{"formula": "PtNi3Si4", "sg": "Cmc21, orthorhombic", "case": "-0.8% [010] uniaxial strain", "xc": "PBE", "volume per atom [Å3/atom]": 13.0}
{"formula": "CuGeSb2Te5", "sg": "P3m1", "xc": "rev-vdW-DF2", "a-axis lattice constant [angstrom]": 4.190, "unit cell dimension c [angstrom]": 16.68, "volumetric mass density [g cm⁻³]": 6.665, "mean nearest-neighbour distance [angstrom]": 2.930, "minimum first-shell coordination distance d_min of Ge [angstrom]": 2.948, "maximum first-shell Ge–neighbour separation r_max [angstrom]": 2.976}
{"formula": "vacancy-ordered double perovskite cesium hexachlorotellurate", "sg": "Fm-3m, cubic", "case": "-1% biaxial strain parallel to (001)", "xc": "HSE06@PBE", "calculated bandgap [eV]": 3.43, "expt.": "unstrained Cs2TeCl6 (Fm-3m): optical gap = 2.51 eV (powder, optical absorption edge)"}
{"formula": "Na5InSe2S2", "sg": "P21, monoclinic", "case": "-1% [001] uniaxial strain", "xc": "PBEsol", "calculated minimum direct energy gap [eV]": 1.701}